Simulation summary

When Nb3As3I2Br in Cm is calculated with DFT (PBE), the calculated band gap E_g is 0.00 eV.

Experimentally, GeO2 (rutile, P42/mnm) has a band gap of 4.68 eV (10 K, optical absorption). We ran HSE06 hybrid DFT on beta-quartz GeO2 in P6222 and found that its calculated band gap E_g is 5.25 eV.

When InGa2Al3As4P2 in P1 is calculated with HSEsol, the calculated band gap E_g is 1.75 eV.

We ran DFT (PBEsol) on the (10-10) surface of RhCo in R-3m (4.5 Å film) and found that its calculated band gap E_g is 0.00 eV.

We ran r2SCAN+D3(BJ) on HfSnSeS3 in C2/m and found that its calculated band gap E_g is 0.19 eV.

We ran B3LYP on a freestanding sheet of tetragonal Sn3ZnO4 in I4mm (2 layers) and found that its calculated band gap E_g is 2.75 eV.

We ran DFT (PBEsol) on tetragonal Al4Ba in I4/mmm and found that its calculated band gap E_g is 0.00 eV.

Experiment gives InAs0.50Sb0.50 (alloy, zinc blende, F-43m) a band gap of 0.11 eV (film, 5 K, magneto-infrared transmission). When In2AsSb in Pmn21 is calculated with PBE+D2, the calculated band gap E_g is 0.00 eV.

When orthorhombic In3PSb2 in Pmm2 is calculated with HSE06+D4, the calculated band gap E_g is 0.15 eV.

When a (100)-oriented film of SnAlY2Ge2 (about 10 Å thick (on the ordered crystal's own axes)) is calculated with DFT-LDA, the calculated band gap E_g is 0.00 eV.

We ran HSE06@PBE on the (010) surface of monoclinic Al2B3P5 in Cm (3.4 Å film) and found that its calculated band gap E_g is 2.33 eV.

When CsRbSnBr2I4 in Cm is calculated with HSEsol, the calculated band gap E_g is 1.44 eV.